Calculated properties

Compound & Symmetry & System & Method & Remark & Result & measured \\
\hline
NiLiMg2 & #123 & at the lattice parameters of Mg2PdNi & hybrid DFT (HSE06) & - & DOS within ~0.2 eV of E_F 0.375 states/eV per atom; spin polarisation in the vicinity of the Fermi level -4.04 %; largest on-site spin moment 0.104 μ_B & - \\
CaMgAl4 & F-43m & - & hybrid DFT (HSE06) & doubtful: it includes the strain energy of another functional's geometry & formation energy from the elements -0.1 eV/atom & - \\
CuLuMgP2 & #156 & - & DFT (r2SCAN) & - & volume 18 A^3/atom & - \\
MnCo & #166 & - & DFT-PBEsol & without LO-TO splitting & highest optical phonon frequency at Γ 284 1/cm & - \\
InAgIrZr & #216 & - & SCAN & - & volume 18 A^3/atom & - \\
LaBaTe2 & #123 & - & hybrid DFT (HSE06) & - & DOS within ~0.2 eV of E_F 0.338 states/eV per atom; mean carrier speed at the Fermi energy 7.569 10⁵ m/s & - \\
BeMgSn2As4 & I-4 & - & DFT (r2SCAN) & - & crystallographic density D_x 4.771 g/cm³; mean nearest-neighbour distance 2.414 Å; a-axis length 5.809 Å; c-axis length 11.77 Å; mean distance between the magnesium site and the 4 closest atoms 2.582 Å & - \\
GaLaLi2O4 & #121 & at the lattice parameters of Li2LaAlO4 & DFT (r2SCAN) & doubtful: two programs disagree under PBEsol; without LO-TO splitting & highest optical phonon frequency at Γ 644 1/cm & - \\
MoHfSi2C4 & #156 & under biaxial strain of +1% in the (0001) plane & DFT (r2SCAN) & - & perpendicular strain ε_⊥ along the (0001) normal -0.543 % & - \\
Pb2SnCdSe4 & Pm & - & WC & doubtful: it includes the strain energy of another functional's geometry & formation energy from the elements -0.4 eV/atom & - \\
HfW5Ga2 & P-4m2 & - & hybrid DFT (HSE06) & - & volume 16 A^3/atom & - \\
ordered Sn0.5Ge0.5S & #8 & - & DFT (r2SCAN) & doubtful: it relaxed to a cell whose proportions differ from the given one's by over 8% & formation energy from the elements -0.3 eV/atom & - \\
NiTaGe & #186 & - & r2SCAN+rVV10 & - & DOS within ~0.2 eV of E_F 0.435 states/eV per atom & - \\
cubic titanium disulphide & - & - & r2SCAN+rVV10 & - & volume 19 A^3/atom & TiS2 (C2/m): volume 39.12 Å³/atom (diffraction) \\
TiNb2TaN4 & #156 & - & N12 & - & DOS within ~0.2 eV of E_F 0.375 states/eV per atom & - \\
SnHf2SiO8 & #35 & - & DFT (r2SCAN) & - & lowest zone-center optical phonon frequency (negative if imaginary) 77.56 1/cm & - \\